Crystal  Case  Theory  Theoretical band gap [eV]  experimental value
β-GaLiO₂  single point on the r2SCAN geometry  PBE0  5.81  band gap 5.6 eV (powder, optical band gap)